We ran r2SCAN meta-GGA on Ba2RuFeO6 [Fm-3m] (remark: doubtful) and found that its volume is 13 Å³/atom.
We ran DFT (PBEsol) on Cs4Ca4AsPSb2 [Aem2, no. 39] and found that its volume is 38 Å³/atom.
We ran r2SCAN meta-GGA on Sn4SiCGe4 [P1, no. 1] (at a pressure of 2 GPa) and found that its volume is 23 Å³/atom.
When the vanadium boride V5B6 [Cmmm, no. 65] is calculated with PET-OMAD-S (machine-learned potential), the volume is 9 Å³/atom.
We ran PET-OMat-S (machine-learned potential) on CaMn2Sb2 [P-3m1] (remark: not the ground state; doubtful: it relaxed to a cell whose proportions differ from the given one's by over 8%) and found that its volume is 27 Å³/atom.
When Ca4Sn2S3O5 [Pm, no. 6] is calculated with HSE06 hybrid DFT, the volume is 17 Å³/atom.
We ran mBEEF on the palladium copper boride Pd6Cu2B [Fm-3m, no. 225] and found that its volume is 14 Å³/atom.
We ran DFT (PBEsol) on the yttrium scandium oxide Y3ScO6 [R-3, no. 148] (at a pressure of 8 GPa) and found that its volume is 13 Å³/atom.
We ran optB88-vdW on Cu2SnTe3 [Imm2] (+1.5% biaxial strain in the (010) plane) and found that its volume is 31 Å³/atom.
When Ga3NAs2 [I-4m2] is calculated with DFT (PBEsol), the volume is 18 Å³/atom.
When SbNi2GaO6 [R3, no. 146] is calculated with DFT (PBEsol), the volume is 10 Å³/atom.
Experiment gives unstrained Nb3B4 (Immm) a volume of 10.97 Å³/atom (diffraction). We ran r2SCAN meta-GGA on the niobium boride Nb3B4 [Immm, no. 71] (-1% isotropic strain within the (100) plane) and found that its volume is 10 Å³/atom.
We ran PET-OMat-S (machine-learned potential) on Pt2Ni3 intermetallic [Immm, no. 71] and found that its volume is 13 Å³/atom.
We ran DFT-LDA on In2SbAs [P-4m2] (-1% uniaxial strain along [110]) and found that its volume is 31 Å³/atom.
As measured, unstrained GaNbO4 (C2) has a volume of 12.59 Å³/atom (diffraction). We ran MACE-MPA-0 (machine-learned potential) on GaNbO4 (gallium orthoniobate) [C2/m, no. 12] (+1.5% isotropic strain within the (001) plane) and found that its volume is 13 Å³/atom.
We ran r2SCAN+D3(BJ) on the scandium titanium nitride Sc2TiN3 [I4/mmm, no. 139] and found that its volume is 11 Å³/atom.
When the sodium lutetium telluride NaLuTe2 [R-3m, no. 166] is calculated with CAM-B3LYP+SOC, the volume is 31 Å³/atom.
When Cu4P3S4 [P-1] (-1.6% biaxial strain in the (001) plane) is calculated with MACE-MPA-0 (machine-learned potential), the volume is 19 Å³/atom.
When the strontium copper oxide SrCu2O2 [I4_1/amd, no. 141] (+1% isotropic strain within the (001) plane) is calculated with PET-OMat-S (machine-learned potential), the volume is 15 Å³/atom.
Experiment gives Sc6WO12 (R-3) a volume of 11.66 Å³/atom (diffraction). When the scandium tungsten oxide Sc6WO12 [R-3, no. 148] is calculated with r2SCAN meta-GGA, the volume is 11 Å³/atom.
Experimentally, BaS (Fm-3m) has a volume of 32.58 Å³/atom (diffraction). We ran MACE-MPA-0 (machine-learned potential) on NaCl-type barium monosulfide and found that its volume is 34 Å³/atom.
We ran PET-OMat-S (machine-learned potential) on the chromium hafnium carbide Cr2Hf2C3 [R3m, no. 160] (-1% isotropic strain within the (10-10) plane) and found that its volume is 11 Å³/atom.
When Y2Zn2Cu [C2/m] is calculated with HISS, the volume is 21 Å³/atom.
Experimentally, unstrained Pu2O3 (P-3m1) has a volume of 15.10 Å³/atom (diffraction). We ran DFT (PBEsol) on beta-diplutonium trioxide (uniaxially strained by +1.2% along [11-20]) and found that its volume is 14 Å³/atom.
When MgYAg2 intermetallic [P4/mmm, no. 123] is calculated with r2SCAN meta-GGA, the volume is 21 Å³/atom.
We ran HSE12s on the magnesium vanadium oxide MgV5O12 [C2, no. 5] (uniaxially strained by +1% along [100]) and found that its volume is 14 Å³/atom.
When L12 TiAl3 [Pm-3m] (-1% uniaxial strain along [110]) is calculated with DFT-LDA, the volume is 15 Å³/atom.
We ran DFT (PBEsol) on the zirconium cobalt nickel silicide Zr4Co3NiSi4 [I-42m, no. 121] (+1% isotropic strain within the (001) plane) and found that its volume is 16 Å³/atom.
We ran vdW-DF2 on HfSeBr2 [R3m] and found that its volume is 33 Å³/atom.
We ran r2SCAN meta-GGA on Hg2Ge2PAs3 [C2, no. 5] (C2 ordering, 42% unlike pairs) and found that its volume is 25 Å³/atom.
When TiZr3Pt4 intermetallic [Pmmm, no. 47] is calculated with PET-OMat-S (machine-learned potential), the volume is 18 Å³/atom.
When InAl3Sb3As [P3m1] (+2% biaxial strain in the (11-20) plane) is calculated with r2SCAN meta-GGA, the volume is 30 Å³/atom.